DFT results

Crystal; Space group; System; experimental value; Functional; Remark; Result
SnGe3Te4; C2/m; -; -; PET-MAD-S 1.6 (machine-learned potential); -; minimum optical phonon frequency ω_min at the Γ point (imaginary modes negative) -82.44 cm-1
N3Sc2Y; C2/m, monoclinic; +1.5% equibiaxial strain in (001), other strain components zero; -; MACE-MPA-0+D3(BJ) (machine-learned potential); -; minimum optical phonon frequency ω_min at the Γ point (imaginary modes negative) 164.0 cm-1
zinc-blende SZn; F-43m, cubic; [110], [001] shear strain component = +1.5%; -; MACE-MPA-0 (machine-learned potential); -; minimum optical phonon frequency ω_min at the Γ point (imaginary modes negative) 249.4 cm-1
Ge3Si11; R3m; -; -; PBEsol; -; minimum optical phonon frequency ω_min at the Γ point (imaginary modes negative) 49.90 cm-1
ordered GaSe0.25S0.75; Pm, monoclinic; -; -; PET-MAD-S 1.6 (machine-learned potential); doubtful: it relaxed to a cell whose proportions differ from the given one's by over 8%; minimum optical phonon frequency ω_min at the Γ point (imaginary modes negative) 58.39 cm-1
CNNb2; R-3m, rhombohedral; -0.8% axial strain in the [0001] direction; -; PET-MAD-S 1.6 (machine-learned potential); -; minimum optical phonon frequency ω_min at the Γ point (imaginary modes negative) 161.2 cm-1
BiNaO6Ti2; R3, rhombohedral; +0.8% axial strain in the [0001] direction; Na0.5Bi0.5TiO3 (alloy, R3c): refractive index 2.346 (film, at 2066 nm, ellipsometry); PBEsol; -; "minimum optical phonon frequency ω_min at the Γ point (imaginary modes negative) 101.3 cm-1; average electronic part of the relative permittivity 6.600; zero-frequency electronic refractive index (directional average) 2.569; birefringence (ne − no) -0.222"
MgO3Zn2; P3m1, trigonal; -; -; CHGNet 0.3.0 (machine-learned potential); -; minimum optical phonon frequency ω_min at the Γ point (imaginary modes negative) 53.42 cm-1
MoNb; Cmmm, orthorhombic; [010], [100] shear strain component = +2.25%; -; LDA; -; minimum optical phonon frequency ω_min at the Γ point (imaginary modes negative) 196.8 cm-1
In2GaAlO6; P-6m2; -1% biaxial strain in the (0001) plane; -; r2SCAN; -; minimum optical phonon frequency ω_min at the Γ point (imaginary modes negative) 90.89 cm-1
HfSSe; P2/m, monoclinic; +3% equibiaxial strain in (100), other strain components zero; -; rev-vdW-DF2; -; minimum optical phonon frequency ω_min at the Γ point (imaginary modes negative) 33.52 cm-1
ordered In0.5Al0.5N; Pmc2_1, orthorhombic; (001)-plane biaxial strain: +2.4%; -; PBE; -; minimum optical phonon frequency ω_min at the Γ point (imaginary modes negative) 95.20 cm-1
Co3Fe; C2/m, monoclinic; -; -; SevenNet-0 (machine-learned potential); -; minimum optical phonon frequency ω_min at the Γ point (imaginary modes negative) 110.7 cm-1
BIn3N4; Pm, monoclinic; -; -; GFN1-xTB (tight binding); -; minimum optical phonon frequency ω_min at the Γ point (imaginary modes negative) -464.0 cm-1
B2 AuMg; -; +3.6% axial strain in the [001] direction; -; PET-OMat-S (machine-learned potential); -; minimum optical phonon frequency ω_min at the Γ point (imaginary modes negative) 182.4 cm-1
AlGa2InO6; Cm, monoclinic; -; -; PBE; -; minimum optical phonon frequency ω_min at the Γ point (imaginary modes negative) 69.19 cm-1
Ge3Si7; I-4m2; -; -; PET-OMat-S (machine-learned potential); -; minimum optical phonon frequency ω_min at the Γ point (imaginary modes negative) 76.97 cm-1
IrPdSi2; Pmn2_1, orthorhombic; -; -; MACE-MPA-0 (machine-learned potential); -; minimum optical phonon frequency ω_min at the Γ point (imaginary modes negative) 72.47 cm-1
marcasite-type RuTe2; Pnnm, orthorhombic; -; -; LDA; -; minimum optical phonon frequency ω_min at the Γ point (imaginary modes negative) 103.6 cm-1
ordered In0.5Al0.5Sb; Pmn2_1, orthorhombic; (100)-plane biaxial strain: +0.75%; -; PBEsol; -; minimum optical phonon frequency ω_min at the Γ point (imaginary modes negative) 28.40 cm-1
CoCu2Ni; Cmmm, orthorhombic; -; -; EAM (force field); -; minimum optical phonon frequency ω_min at the Γ point (imaginary modes negative) 120.2 cm-1
GaInAsSb; Pmm2; -; -; PET-OMat-S (machine-learned potential); -; minimum optical phonon frequency ω_min at the Γ point (imaginary modes negative) 49.39 cm-1
NbO4Ru; Cmmm, orthorhombic; -; -; PW91; -; minimum optical phonon frequency ω_min at the Γ point (imaginary modes negative) -144.6 cm-1
gamma-SnF2; P41212; -; -; PBEsol; -; "minimum optical phonon frequency ω_min at the Γ point (imaginary modes negative) 38.70 cm-1; average electronic part of the relative permittivity 3.674; zero-frequency electronic refractive index (directional average) 1.917; birefringence (ne − no) 0.004"